Computed values

CI2Sc2 (P-3m1), -0.5% biaxial strain parallel to (0001) | HSE06+D3 | calculated lowest direct band-gap energy E_dir 1.949 eV | strain energy E_s 0.720 meV per atom | average in-plane stress (σ_xx + σ_yy)/2 (tensile > 0) -0.945 GPa
IrMnPtTi (Pmmm) | DFT-r2SCAN | magnetization M 0.96 μB/atom
Ag13In3 (Amm2), +2% uniaxial deformation along [100] | DFT-HSE06 | average volume per atom 18.6 Å³ per atom
Ga4InSb5 (Cm) | revPBE0 | calculated bandgap energy 1.05 eV
CoGaNiTa (P4/nmm) | DFT-PBEsol | electronic density of states near the Fermi level (within about 0.4 eV) 0.638 states/eV per atom | spin polarization P close to the Fermi level -3.60 % | largest local spin magnetic moment μ_spin 0.761 μB | E − E(F-43m ordering) -22.65 meV per atom
IrMn3 (Pm-3n) | DFT-r2SCAN (remark: not the ground state) | average volume per atom 15.1 Å³ per atom
Ag2HgSe3SiTe (Cm), +0.75% biaxial strain parallel to (010) | HSE12s | calculated lowest direct band-gap energy E_dir 0.923 eV
AlInO6Si2 (P312) | MACE-MPA-0+D3(BJ) (machine-learned potential) (remark: doubtful: the cell is unstable against strain in DFT) | B_0 49 GPa
SiGeO4 (Cmmm) | DFT-PBEsol | ε_s 12.2
HgMg6S2Te8Zn3 (Cm) | PET-MAD-S 1.6+D3(BJ) (machine-learned potential) | average volume per atom 29.6 Å³ per atom
MnO4S (C2/c) | DFT-PBEsol (remark: not the ground state) | largest local spin magnetic moment μ_spin 4.503 μB | median optical excitation energy 10.36 eV; vs experiment: MnO4S (Cmcm): ordered moment = 4.8 μB (for Mn, 4.2 K, neutron powder diffraction)
Ga3Ge2NiSc3 (P-62m) | DFT-PBEsol | B_0 102 GPa
akimotoite (MgSiO3) (R-3), -3% uniaxial strain along [1-100] | AK13 | electron effective mass 0.48 m₀
PbTe (P63/mmc), +1% uniaxial strain along [0001] | TASK | calculated lowest direct band-gap energy E_dir 1.144 eV; vs experiment: unstrained PbTe (rocksalt, Fm-3m): smallest direct gap = 0.32 eV (300 K, direct)
F8Ga2Pd (C2/m), under 4 GPa pressure | SCAN0 | calculated lowest direct band-gap energy E_dir 3.997 eV
Ag2RaS4Si (I222) | DFT-PBEsol | electron effective mass 0.25 m₀
MgHg2Te3 (P-3m1) | DFT-r2SCAN | electronic density of states near the Fermi level (within about 0.2 eV) 0.518 states/eV per atom
LaCuS2 (P63/mmc) | DFT-PBEsol | formation energy per atom -1.30 eV/atom
Br2Cl2CsLu (R3m) | HSE06@PBE | calculated bandgap energy 5.46 eV
body-centered cubic Sr | DFT-PBEsol | average volume per atom 50.9 Å³ per atom; vs experiment: Sr (Fm-3m): volume = 56.32 Å³/atom (diffraction)
Pb3S2SeSnTe (I4mm) | SCAN+rVV10 (remark: doubtful: it includes the strain energy of another functional's geometry) | formation energy per atom -0.46 eV/atom
Ga3In4N6Sb (R3m) | DFT-r2SCAN | average volume per atom 16.3 Å³ per atom
GdYP2 (R-3m), +2.4% biaxial strain in the (0001) plane | DFT-r2SCAN | calculated bandgap energy 0.00 eV
La4Au3Pb (Pmm2), on the lattice of La4Au3Ge | r²SCAN+SOC | calculated bandgap energy 0.00 eV
Pb3HgTe4 (P-1), P-1 order | PET-OMat-S (machine-learned potential) | Voigt–Reuss–Hill shear modulus 13.55 GPa | Hill Young's modulus E_H 34.18 GPa | frequency of the highest optical mode at Γ in the computed cell 158.3 cm⁻¹ | Poisson's ratio (Hill) 0.261 | polycrystalline longitudinal elastic wave velocity v_l 2.314 km/s | aggregate shear-wave velocity V_S 1.315 km/s
orthorhombic Ge2Mo | DFT (LDA) (remark: doubtful: it includes the strain energy of another functional's geometry) | formation energy per atom -0.25 eV/atom
CHf2Mg (Cmcm), keeping the Hf2ZnC lattice | DFT-PBEsol | calculated bandgap energy 0.00 eV
Cd3MnS3Se (Amm2), +1% biaxial strain parallel to (001) | DFT-PBEsol | longest S bond length in the first coordination shell 2.549 Å | ε_zz (z normal to the (001) plane) -1.505 %
Au2Ca3Mg2Sb4 (P-3m1) | DFT-r2SCAN | ρ 5.870 g/cc | mean nearest-neighbour (NN) spacing 2.913 Å | a 4.654 Å | c-axis lattice parameter 15.83 Å | mean bond length between the Mg site and its 4 nearest neighbours 2.862 Å
C3Mo2V2 (R3m) | PET-OMAD-S (machine-learned potential) | formation energy per atom -0.34 eV/atom
Cd2HgZnTe4 (Cm), +1.5% shear strain between [001] and [010] | WC | electron effective mass 0.03 m₀
Ba2HgMoO6 (I4/m) | DFT-HSE06 | formation energy per atom -2.12 eV/atom